Simulation summary

At the r2SCAN+U level, Rh2BeO4(011) (Pnma) (remark: may be polar) shows a specific surface energy of 2.0 J/m2.
At the HSE06 hybrid DFT level, ZnCdMg2Se4 (I-4) shows a theoretical min. direct gap of 2.74 eV.
According to r2SCAN+rVV10, MoTaTi (I4mm) has a width of the spectral range with hyperbolic behavior of 0.00 eV, a C* (CIE L*C*h) of 1, a lightness in CIE L*a*b* colour space of 79, a CIE a* of 0.00, a b* of 1 and a minimum plasma frequency over polarization directions of 3.82 eV.
At the r2SCAN meta-GGA level, the (131) surface of Ti6ON5 (C2/m) shows a WF of 2.6 eV.
According to r2SCAN, from the Fermi surface, Mg2ScGe2 (P-3m1) has a mean free-carrier plasma frequency ω_pl of 4.46 eV.
According to HSE06 hybrid DFT, KNaTeO3 (P-3) has a theoretical min. direct gap of 4.82 eV, a theoretical band-gap energy (incl. SOC) of 4.69 eV, a ρ_calc of 3.74 g/cc and a ΔE vs. competing phases of 31 meV per atom.
According to r2SCAN meta-GGA, ErFe2Al (P63/mmc) (remark: 4f moments left out) has a maximum local magnetic moment of 2.44 Bohr magnetons, a J_s of 0.00 T, an unsigned degree of spin polarisation at E_F of 0.00 % and an energy change from FM to the most stable non-FM ordering of -22 meV per magnetic atom.
According to HSE06 hybrid DFT, HfGeO4 (I41/amd) has a theoretical bandgap energy of 6.3 eV.
According to Boltzmann equation in PET-OMat, on a structure that the potential relaxed and DFT didn't, MgCO3 (R-3c) (temperature: 300) has an orientationally averaged κ_ph at T = 300 K from the BTE with MLIP force constants of 14.79 W m⁻¹ K⁻¹, a κ_ph at 300 K along the most thermally conductive direction, from the BTE using a machine learning potential (MLP) of 14.95 W m⁻¹ K⁻¹, a min. principal κ_L (300 K, BTE, MLIP) of 14.71 W m⁻¹ K⁻¹, a highest-to-lowest directional ratio of lattice thermal conductivity κ_l at 300 K obtained by solving the BTE with a machine learning potential (MLP) of 1.02, a mean phonon thermal conductivity κ_ph at 300 K for isotopically pure material (Boltzmann transport, machine-learned force field) of 15.16 W m⁻¹ K⁻¹ and an average fractional linewidth Γ/ω at T = 300 K from the phonon BTE with an ML potential of 1.08 %. When it is measured, the thermal conductivity is 7.95 W/(m K) (polycrystal, 99% dense, 308 K, measured on a machined disk).
According to HSE06 hybrid DFT, Ca2BaO3 (P-3m1) (temperature: 300) has a lattice contribution to the thermal conductivity at 300 K, maximum over all directions (Boltzmann transport, HSE06) of 4.12 W m⁻¹ K⁻¹, an isotropic average of κ_l at 300 K in the absence of isotopic disorder (HSE06 Boltzmann transport calculation) of 3.86 W m⁻¹ K⁻¹, a relative weight of the four-phonon channel in the scattering of phonons that carry heat, from HSE06-based Boltzmann transport at 300 K of 10.4 %, a HSE06 BTE mean free path Λ_50 at 50% thermal conductivity accumulation at 300 K of 8.5 nm, an aa component of the lattice thermal conductivity tensor at 300 K (phonon Boltzmann equation, DFT-HSE06) of 4.12 W m⁻¹ K⁻¹ and a lattice thermal conductivity along the b axis at 300 K from the Boltzmann transport equation with HSE06 of 4.12 W m⁻¹ K⁻¹.
According to r2SCAN meta-GGA, Sn2Zn2SbP3 (C2) has a high-frequency relative permittivity of 12.45, a lowest optical phonon frequency at Γ of 71 cm⁻¹, a maximum zone-center phonon frequency with LO-TO splitting of 342 cm⁻¹, a frequency of the softest polar mode of 194 cm⁻¹ and a birefringence in the static limit of 0.197.
According to HSE06 hybrid DFT, La2SrO4 (Fd-3m) has a lattice contribution to the thermal conductivity at 300 K, maximum over all directions (Boltzmann transport, HSE06) of 7.82 W m⁻¹ K⁻¹.
At the r2SCAN meta-GGA level, CuRh5Mg6 (Immm) shows a λ⟨ω²⟩ of 67 meV² and a r2SCAN logarithmically averaged phonon energy ħω_log, with the spin-orbit coupling correction if any of 14.9 meV.
According to r2SCAN meta-GGA, CoSc3C4 (Immm) has an incompressibility of 183 GPa.
According to r2SCAN, with independent particles, pyrite-type OsSe2 has an imaginary part of the film's refractive index at 193 nm of 2.02 and an index of refraction of the film at 193 nm of 2.10.
According to r2SCAN+rVV10, Pt3La4Te (Cmcm) has a shear modulus G of 26 GPa and an elastic modulus of 69 GPa.
According to HSE06 hybrid DFT, InCsI2 (R-3m) has a theoretical bandgap energy of 3.1 eV.
At the strained cells' levels (r2SCAN, without spin-orbit coupling) level, cubic antiperovskite Ca3SbN shows a DP constant for holes of 2.4 eV.
According to HSE06 hybrid DFT, Ra4OF6 (P42/nmc) has a theoretical min. direct gap of 4.16 eV and a theoretical band-gap energy (incl. SOC) of 4.06 eV.
According to HSE06 hybrid DFT, zinc-blende CoO (F-43m) has a theoretical min. direct gap of 2.49 eV, a ρ_calc of 5.26 g/cc and a ΔE vs. competing phases of -124 meV per atom. Experimentally, CoO (CoO(I), NaCl structure, Fm-3m) has a density of 6.4 g/cm³.
According to rev-vdW-DF2, imiterite (Ag2HgS2) (P21/c) has a volume per atom of 21 A^3/atom. Measurements on it find a volume of 20.34 Å³/atom (diffraction).
According to HSE06+D3, AlGaHgSe4 (I-4) has an E_form of -0.7 eV atom⁻¹.
According to r2SCAN meta-GGA, G-phase Co16Nb6Ge7 has a net spin moment of 0.0 μB per atom.
At the r2SCAN+rVV10 level, In2CuY (I4/mmm) shows a net spin moment of 0.0 μB per atom.
At the ensemble Monte Carlo (on r2SCAN's valleys corrected by HSE06) level, Y2TeSe2 (Immm) shows a percentage fall in electron velocity from its maximum on doubling the field of 10 %, a maximum of the electron velocity–field curve of 0.70 10⁷ cm/s, a field required for 90% of maximum electron velocity of 59 kV/cm, a longitudinal electron mobility (∥ E, Monte Carlo) of 140 cm² V⁻¹ s⁻¹, an average carrier energy for electrons under a 100 kV/cm applied field of 0.156 eV and a mean electron velocity over the first 50 nm of travel (E = 100 kV/cm) of 0.85 10⁷ cm/s.
According to HSE06, on the structure from r2SCAN+U, of the electrons alone, at long wavelengths, LuVO3 (Pnma) has a birefringence Δn of 0.055 and a refractive index of 2.169.
At the Boltzmann equation in r2SCAN level, ZnAg2SiS4 (Pc) shows a r2SCAN coherence fraction κ_C/(κ_P + κ_C) at 300 K of 20.97 %, a lattice thermal conductivity anisotropy ratio κ_max/κ_min at 300 K (BTE, r2SCAN) of 1.10, a lattice thermal conductivity along the least conductive direction at 300 K (BTE, r2SCAN) of 0.59 W m⁻¹ K⁻¹, a mean phonon Γ/ω (r2SCAN, 300 K) of 4.2 % and a BTE-calculated mean phonon thermal conductivity κ_ph at 300 K using the r²SCAN functional of 0.61 W m⁻¹ K⁻¹.
At the DFT (PBEsol) level, Ti3SiN2 (P63/mmc) shows an electrical resistivity at 300 K of 45 μΩ cm.
At the r2SCAN+U level, Sc4GeTe4 (C2/m) shows an E_form of -1.3 eV atom⁻¹.
According to HSE06+D3, β-V2O5 (P21/m) has a theoretical bandgap energy of 3.0 eV. Measurements on V2O5 (orthorhombic layered (Pmmn)) find an optical gap of 2.38 eV (optical reflectance).
According to r2SCAN meta-GGA, Sc5AsSe5 (C2/m) has a net spin moment of 0.0 μB per atom.
According to r2SCAN+rVV10, stannite GaZn2CuS4 has a theoretical min. direct gap of 1.78 eV.